Simulation summary

Q: What does PET-OMat-S (machine-learned potential) give for CoPdGe2 [P21/c] (2 + 2 superlattice)?
A: The volume is 15 Å^3/atom.

Q: What does LDA give for PdSeTe [P$\bar{3}$m1] (m/n superlattice, m = 4, n = 4)?
A: The volume is 21 Å^3/atom.

Q: What does HSE06 give for BaNiS3 [P63/mmc]?
A: The volume is 22 Å^3/atom.

Q: What does MS-PBEl give for CeO$_4$Sn [P4/nmm] (m/n superlattice, m = 2, n = 2)?
A: The volume is 12 Å^3/atom.

Task: estimate the r2SCAN result for ω-tantalum.
Answer: volume 18 Å^3/atom
When Ta (P-421m) is measured, the volume is 18.44 Å³/atom (295 K, diffraction).

Q: What does SevenNet-0 (machine-learned potential) give for Ga$_2$K$_2$O$_2$STe [Pmm2] (m/n superlattice, m = 2, n = 2)?
A: The volume is 24 Å^3/atom.

Task: estimate the OFR2 result for Al$_3$CuTi$_2$ [P$\bar{6}$m2].
Answer: volume 15 Å^3/atom

Task: estimate the PBEsol result for Al$_3$CoRh$_2$ [Cmmm].
Answer: volume 13 Å^3/atom

Task: estimate the r2SCAN result for KO$_2$Rb [Aem2] (m/n superlattice, m = 1, n = 1).
Answer: volume 20 Å^3/atom

Q: What does MACE-MPA-0 (machine-learned potential) give for Co2PtPdSi2 [P-4m2]?
A: The volume is 14 Å^3/atom.

Task: estimate the HSE06 result for Sc3InSe6 [R3].
Answer: volume 25 Å^3/atom

Q: What does PBEsol give for Ag$_2$AsMg$_2$P [P4/nmm] (m/n superlattice, m = 4, n = 4)?
A: The volume is 18 Å^3/atom.

Q: What does r²SCAN-L give for TiTe [P-6m2]?
A: The volume is 21 Å^3/atom.
In experiments on TiTe (P63/mmc), the volume is 20.34 Å³/atom (diffraction).

Task: estimate the LDA result for BaPdRuSiGe [C222] (1 + 1 superlattice).
Answer: volume 20 Å^3/atom

Q: What does r2SCAN give for HfN$_4$Ru$_2$Zr [P2/m]?
A: The volume is 11 Å^3/atom.

Q: What does HSE06 give for K2AlInSb2 [Cm] (1 + 1 superlattice)?
A: The volume is 35 Å^3/atom.

Task: estimate the PBEsol result for Bi$_2$InSn$_2$Tl [Pm] (m/n superlattice, m = 1, n = 1).
Answer: volume 28 Å^3/atom

Q: What does PBEsol give for Au$_5$Ti [Cmmm]?
A: The volume is 17 Å^3/atom.

Q: What does r2SCAN give for AgHf$_2$HgNi$_8$ [Pmn2$_1$] (m/n superlattice, m = 2, n = 2)?
A: The volume is 13 Å^3/atom.

Q: What does MACE-MPA-0 (machine-learned potential) give for Fe$_2$MnNiPt$_2$ [P4mm] (remark: not the ground state)?
A: The volume is 14 Å^3/atom.

Q: What does HSEsol+SOC give for AuBaCdMg$_2$ [I4mm]?
A: The volume is 27 Å^3/atom.

Q: What does LDA give for CoNbSi [F$\bar{4}$3m]?
A: The volume is 14 Å^3/atom.

Task: estimate the r2SCAN result for MoIrCo2 [Ama2].
Answer: volume 13 Å^3/atom

Task: estimate the PBEsol result for CdCsS$_3$Sc [Cmcm].
Answer: volume 26 Å^3/atom

Task: estimate the HSE06 result for Al$_2$AsSb [P$\bar{6}$m2] (m/n superlattice, m = 3, n = 3).
Answer: volume 21 Å^3/atom

Task: estimate the PBEsol result for Ba$_2$MoO$_8$W [I$\bar{4}$] (m/n superlattice, m = 1, n = 1).
Answer: volume 16 Å^3/atom

Task: estimate the HSE06 result for PbTi$_3$ [Pm$\bar{3}$n] (remark: doubtful: the cells may be in different spin or electronic states, so their differences needn't come from the stated change).
Answer: volume 19 Å^3/atom

Task: estimate the r2SCAN result for Ge$_2$Ta$_3$Ti$_3$ [R$\bar{3}$] (m/n superlattice, m = 2, n = 2).
Answer: volume 17 Å^3/atom

Q: What does MACE-MPA-0 (machine-learned potential) give for Pd2Al [I4/mcm]?
A: The volume is 15 Å^3/atom.

Q: What does PET-OMat-S (machine-learned potential) give for AsPS$_2$U$_2$ [P4/nmm] (m/n superlattice, m = 1, n = 1)?
A: The volume is 19 Å^3/atom.

Q: What does PBEsol give for AuGeInS$_2$Se$_2$ [P$\bar{4}$] (m/n superlattice, m = 2, n = 2)?
A: The volume is 24 Å^3/atom.

Task: estimate the MACE-MPA-0 (machine-learned potential) result for AgCuAuI4 [I-4].
Answer: volume 36 Å^3/atom